* SnGe2Si3N8 in No. 5, gallium-for-silicon substitution (GaSi) (site 2 of 2), 1 of 6 replaced: r²SCAN net spin magnetisation per cell 1 μ_B, max. atomic spin moment ms 0.465 μ_B
* TiNbAl6(010) surface in No. 12, film thickness 3.8 Å: GGA-PBE ⟨dNN⟩ 2.665 Å, distance between the top and bottom atomic planes of the slab 2.118 Å, smallest interatomic separation 2.617 Å
* CoNiSe4 in No. 10: GGA-PBEsol mean density of states in a window of roughly ±0.2 eV centred on EF 0.607 states/eV per atom, polycrystalline shear modulus in the Voigt-Reuss-Hill approximation 47.25 GPa, E_VRH 125.2 GPa
* MgCdCu2O4 in No. 6: GGA-PBEsol cell volume per atom 12.3 A^3/atom
* HfWN2 in No. 25: GGA-PBEsol lattice parameter a 2.868 Å, lattice parameter b 2.933 Å, unit-cell parameter c 5.096 Å
* wurtzite-derived MgGeN2: GGA-PBEsol lattice parameter a 5.502 Å, lattice parameter b 6.625 Å, unit-cell parameter c 5.177 Å [lab value: a = 5.494, b = 6.611, c = 5.166 Å (wurtzite-derived orthorhombic, powder, on the paper's own axes)]
* MnTe2(001) surface in No. 205, film thickness 6.3 Å: GGA-PBEsol (remark: doubtful) mean density of states in a window of roughly ±0.2 eV centred on EF 0.430 states/eV per atom, spin polarization P close to the Fermi level -53.29 %
* B1 CaS(110) surface, film thickness 10.0 Å: AM05 specific surface energy 0.94 J m⁻²